{"formula": "Mg7PdSc16O32", "sg": "P-43m", "xc": "r²SCAN0", "calculated band-gap energy [eV]": 3.77}
{"formula": "Na5TlF8", "sg": "I-4", "xc": "HSE06", "calculated band-gap energy [eV]": 5.36}
{"formula": "β-lithium gallate", "xc": "HSE06", "calculated band-gap energy [eV]": 5.12, "observed": "band gap = 5.2 eV"}
{"formula": "CdMg₃Te₄", "sg": "#215", "xc": "r²SCANh", "calculated band-gap energy [eV]": 2.92, "observed": "CdMg3Te4 (alloy, F-43m): band gap = 2.8 eV (film)"}
{"formula": "CdCu₆GeS₈", "sg": "#216", "xc": "HSE06", "calculated band-gap energy [eV]": 0.00}
{"formula": "Ag₄S₅Te", "sg": "#1", "xc": "r²SCAN+rVV10", "calculated band-gap energy [eV]": 0.17}
{"formula": "calcium selenogallate", "sg": "#70", "xc": "HSE06", "calculated band-gap energy [eV]": 3.04}
{"formula": "sodium cyanate", "sg": "#160", "xc": "HSE06", "calculated band-gap energy [eV]": 5.96}